Computed values

We ran LDA on tetragonal ScZr₂TaO₈ in I-4, no. 82 (remark: doubtful: it includes the strain energy of another functional's geometry) and found that its formation enthalpy is -3.86 eV atom⁻¹.

When monoclinic ordered WS₁.₂₅Se₀.₇₅ in Cm, no. 8 (ordered, space group Cm, 25% unlike pairs) is calculated with PET-MAD-S 1.6+D3(BJ) (machine-learned potential), the formation enthalpy is -0.86 eV atom⁻¹.

We ran PET-MAD-S 1.6 (machine-learned potential) on monoclinic ordered Ta₀.₅Nb₀.₅P in Cm, no. 8 and found that its formation enthalpy is -0.79 eV atom⁻¹.

We ran PET-OMat-S (machine-learned potential) on orthorhombic RuCo in Cmmm, no. 65 and found that its formation enthalpy is 0.39 eV atom⁻¹.

We ran r²SCAN on tetragonal ordered Sn₀.₅Si₀.₂₅Ge₀.₂₅O₂ in I-4, no. 82 (remark: doubtful: it includes the strain energy of another functional's geometry) and found that its formation enthalpy is -2.04 eV atom⁻¹.

When orthorhombic Fe₂NiCu₂ in Immm, no. 71 is calculated with SevenNet-0 (machine-learned potential), the formation enthalpy is 0.06 eV atom⁻¹.

When Ru4Co3 in R-3m is calculated with LDA (remark: doubtful: it includes the strain energy of another functional's geometry), the formation enthalpy is 0.19 eV atom⁻¹.

When triclinic LuAgTa₄O₁₂ in P-1, no. 2 is calculated with r²SCAN (remark: doubtful: it includes the strain energy of another functional's geometry), the formation enthalpy is -2.96 eV atom⁻¹.

When rhombohedral Sn₂CO in R-3m, no. 166 is calculated with PBE, the formation enthalpy is 0.32 eV atom⁻¹.

We ran rSCAN on trigonal Mo₃RuPt₂Si₃ in P3m1, no. 156 (remark: doubtful: it includes the strain energy of another functional's geometry) and found that its formation enthalpy is -0.16 eV atom⁻¹.

We ran r²SCAN on TaMnB2 in Amm2 (remark: doubtful: it includes the strain energy of another functional's geometry) and found that its formation enthalpy is -0.59 eV atom⁻¹.

When half-Heusler TbNiSb is calculated with MACE-MPA-0 (machine-learned potential), the formation enthalpy is -0.91 eV atom⁻¹.

We ran PET-OMat-S (machine-learned potential) on monoclinic Ti₂CoCu in P2₁/m, no. 11 and found that its formation enthalpy is -0.17 eV atom⁻¹.

We ran WC on tetragonal NbNiCuAl in P4mm, no. 99 (remark: doubtful: it includes the strain energy of another functional's geometry) and found that its formation enthalpy is -0.28 eV atom⁻¹.

We ran r²SCAN on tetragonal LuMn₂Si₂ in I4/mmm, no. 139 and found that its formation enthalpy is -0.61 eV atom⁻¹.

When monoclinic Nb₃WC₂ in Cm, no. 8 is calculated with r²SCAN, the formation enthalpy is -0.50 eV atom⁻¹.

We ran PBE on InGaAsSb in Pmm2 and found that its formation enthalpy is -0.18 eV atom⁻¹.

When cubic Li₃TaTe₄ in Pm-3m, no. 221 is calculated with PBE (remark: doubtful: it includes the strain energy of another functional's geometry), the formation enthalpy is 0.41 eV atom⁻¹.

We ran PBE+D3(BJ) on tetragonal MgSn₅O₆ in P4mm, no. 99 and found that its formation enthalpy is -1.51 eV atom⁻¹.

When orthorhombic LuGaAlN₃ in Imm2, no. 44 is calculated with MACE-MPA-0 (machine-learned potential), the formation enthalpy is -0.98 eV atom⁻¹.

When tetragonal Cs₂LiInCl₆ in P4/mmm, no. 123 is calculated with PW91 (remark: doubtful: it includes the strain energy of another functional's geometry), the formation enthalpy is -1.63 eV atom⁻¹.

We ran PET-OMat-S (machine-learned potential) on tetragonal Fe₆PtPd in P4/mmm, no. 123 and found that its formation enthalpy is -0.01 eV atom⁻¹.

We ran PBEsol on LiCd in Pm-3m and found that its formation enthalpy is -0.26 eV atom⁻¹.

We ran PBE+U on tetragonal Mn₂Tc₂O₇ in I4₁/amd, no. 141 and found that its formation enthalpy is -1.92 eV atom⁻¹.

We ran PBEsol on CoSb2O6 in P42/mnm and found that its formation enthalpy is -1.37 eV atom⁻¹.

We ran PBE on monoclinic Ge₂Bi₂Se₂Te₃ in Cm, no. 8 (remark: doubtful: it includes the strain energy of another functional's geometry) and found that its formation enthalpy is -0.15 eV atom⁻¹.

We ran PBEsol on tetragonal PbCaSn₂O₆ in P4/mmm, no. 123 and found that its formation enthalpy is -1.76 eV atom⁻¹.

We ran PBE on cubic CoPtAl₂ in Fm-3m, no. 225 and found that its formation enthalpy is -0.76 eV atom⁻¹.

When a sheet of TaWS₂Se₂ is calculated with PW91 (remark: doubtful: it includes the strain energy of another functional's geometry), the formation enthalpy is -0.82 eV atom⁻¹.

When CaCdO2 in P4/mmm is calculated with vdW-DF-cx, the formation enthalpy is -2.03 eV atom⁻¹.

When tetragonal TiVO₄ in P-42₁m, no. 113 is calculated with PBEsol, the formation enthalpy is -2.75 eV atom⁻¹.

We ran LDA on cubic HgI (dimercury diiodide) in F-43m, no. 216 (remark: doubtful: it includes the strain energy of another functional's geometry) and found that its formation enthalpy is -0.11 eV atom⁻¹. Experimentally, Hg2I2 (I4/mmm) has a formation enthalpy of -119.1 kJ/mol, or -0.3086 eV/atom (298 K, tabulated standard value).